Simulation summary

crystal & symmetry & system & measured & method & remark & result \\
\hline
monoclinic K3SiTe3 & No. 12 & - & - & r2SCAN+rVV10 & - & calculated band gap 2.19 eV \\
Cs2KOsO6 & P-421m & - & - & r²SCAN & the magnetic order is undecided & maximum local magnetic moment 0.80 μB; spontaneous magnetization 0.06 T; energy advantage of parallel spin alignment over the best alternative arrangement 0.0 meV per magnetic atom \\
Cs2NiSbAs & Amm2 & - & - & r²SCAN & - & total magnetic moment per atom 0.00 μB/atom \\
tetragonal Ni2NbSi2 & No. 139 & - & - & r2SCAN+rVV10 & - & formation energy -0.61 eV atom⁻¹ \\
orthorhombic CuLaSeS & No. 62 & - & - & GGA-PBE & - & total magnetic moment per atom 0.00 μB/atom \\
rhombohedral cobalt zirconium hexafluoride & - & - & volume = 15.07 Å³/atom (diffraction) & r2SCAN+U & - & volume per atom 15.1 A^3/atom \\
rhombohedral HSi2O3Cl & No. 146 & - & - & optB86b-vdW & - & calculated band gap Eg of an isolated single layer 6.46 eV \\
tetragonal Sn2ClF7 & No. 99 & - & - & r2SCAN, of the electrons alone, at long wavelengths & - & refractive index 1.542; optical anisotropy Δn 0.051 \\
Ti2SF & P63/mmc & - & - & GGA-PBE & - & total magnetic moment per atom 0.00 μB/atom \\
tetragonal Sn2Pt2MnNb & No. 122 & - & - & GGA-PBE & - & calculated band gap 0.00 eV \\
tetragonal Ni4Zr3Sb2As2 & No. 121 & - & - & r²SCAN & - & volume per atom 18.8 A^3/atom \\
rhombohedral YCaCs2Br6 & No. 160 & - & - & r2SCAN+rVV10 & - & total magnetic moment per atom 0.00 μB/atom \\
hexagonal Tc3Li5O13 & No. 173 & - & - & r²SCAN & - & density ρ 3.06 g/cm^3; energy relative to competing phases 75 meV atom⁻¹; cohesive energy 4.80 eV atom⁻¹ \\
tetragonal Be2Ir & No. 139 & - & - & GGA-PBE & - & volume per atom 10.2 A^3/atom \\
rhombohedral W2Rb3I9 & No. 160 & - & - & r2SCAN+rVV10 & - & volume per atom 38.7 A^3/atom \\
rhombohedral ZnK4P2 & No. 166 & - & - & LAK & - & formation energy -0.56 eV atom⁻¹ \\
cubic SnPtGd & No. 216 & compare: structure & - & PBEsol against the same structure & - & ΔE (PBEsol) with respect to the trial's reported lower-lying structure 121 meV atom⁻¹ \\
hexagonal barium metatantalate & No. 193 & - & - & GGA-PBE & - & total magnetic moment per atom 0.00 μB/atom \\
trigonal Hf2SeS3 & No. 164 & - & - & HSE & - & calculated band gap 1.42 eV \\
spinel MgTm2S4 & - & - & - & GGA-PBE & 4f moments left out & total magnetic moment per atom 0.00 μB/atom \\
orthorhombic La2SbS5Br & No. 62 & - & - & r²SCAN & - & volume per atom 24.7 A^3/atom \\
tetragonal potassium hexachlorotantalate(IV) & No. 139 & - & - & r2SCAN+rVV10 & - & total magnetic moment per atom 0.00 μB/atom \\
trigonal WNiCsCl6 & No. 149 & - & - & r2SCAN+U+rVV10 & the magnetic order is undecided & maximum local magnetic moment 1.92 μB; spontaneous magnetization 0.04 T; energy advantage of parallel spin alignment over the best alternative arrangement -19 meV per magnetic atom \\
monoclinic AlGaMgH8 & No. 3 & - & - & HSE & - & calculated band gap 3.62 eV \\